First-principles data

## ferroelectric LN in R3c
r2SCANh results
ΔE_f: -2.8 eV atom⁻¹
measured: formation enthalpy -1342 kJ/mol (rhombohedral, powder, 298 K, oxide melt solution calorimetry with thermochemical cycle)

## zirconium dioxide (ZrO₂) in I4/mmm
r2SCAN results
ΔE_f: -3.5 eV atom⁻¹
measured: ZrO2 (phase not stated): formation enthalpy -258.2 kcal/mol (298 K)

## K2O in R-3m
rev-vdW-DF2 results
ΔE_f: -1.1 eV atom⁻¹
measured: K2O (Fm-3m): formation enthalpy -363.3 kJ/mol (298 K, Kubaschewski thermochemical tables)

## Co₆S₇ in R3m
r2SCAN results
ΔE_f: -0.4 eV atom⁻¹